DFT results

At the LAK level, t-Te (10-11) (8.4 Å slab) shows a work function Φ of 4.58 eV. In the lab, Te (hexagonal, P3121) shows a work function of 4.95 eV.

At the DFT (r2SCAN) level, tetragonal Sr2NiMoO6 (space group I4/m) shows a maximum site-projected spin moment of 1.693 Bohr magnetons. In the lab, it shows an ordered moment of 1.92 μB (for Ni, 2 K, neutron powder diffraction).

According to vdW-DF-cx, a neutral aluminum antisite on the gallium site in tetragonal ScGa2AlN4 (space group P-42m) (32-atom supercell, referenced to the pure elements) (remark: doubtful: it includes the strain energy of another functional's geometry) has a formation enthalpy of -1.80 eV.

At the LAK level, orthorhombic W3GeSi5 (space group Fmm2) shows a mean density of states in a window of roughly ±0.4 eV centred on E_F of 0.100 states/eV per atom.

According to DFT-PBE, boron on a lattice site (site 1 of 2) in dhcp Al (doped at 1 in 36, biaxially strained by +2% in the (0001) plane) (remark: doubtful: it includes the strain energy of another functional's geometry) has a ΔE_sub of 1.78 eV.

At the GFN1-xTB (tight binding) level, a neutral lattice vacancy in tetragonal Nb (space group I4/mmm) (32-atom supercell at +1.5% equibiaxial strain parallel to (001), pure elements as reservoirs) shows a formation enthalpy of 0.55 eV. In the lab, Nb (bcc, Im-3m) shows a vacancy formation energy of 2.65 eV.

According to DFT (r2SCAN), a sheet of 2H-WSSe (space group P63mc) (4 layers) (remark: doubtful) has an ionization energy of 5.84 eV.

According to r2SCAN+rVV10, Ti3Mo2WSe12 (space group P-62m) has a volume of 21.4 Å^3/atom.

According to DFT (LDA), tetragonal Na4OBr2 (001) (space group I4/mmm) (7.3 Å slab) has a ⟨d_NN⟩ of 2.459 angstrom, a z_max − z_min of the slab's atomic positions of 4.467 angstrom and a shortest interatomic distance of 2.197 angstrom.

According to r2SCAN+D3(BJ), an atomically thin sheet of trigonal ZrMo2O8 (space group P-3m1) (1L) (remark: doubtful) has a hole eff. mass (directional harmonic avg.) of 5.878 m_0.

According to DFT (r2SCAN), TaNbO4 (space group Pmmm) has a mean density of states in a window of roughly ±0.4 eV centred on E_F of 0.387 states/eV per atom.

According to DFT-PBE, a neutral Cu vacancy in L11 PtCu (space group R-3m) (32-atom cell) has an average displacement of first-nearest-neighbor atoms away from the defect site of -0.021 angstrom and a max. displacement of host atoms of 0.023 angstrom.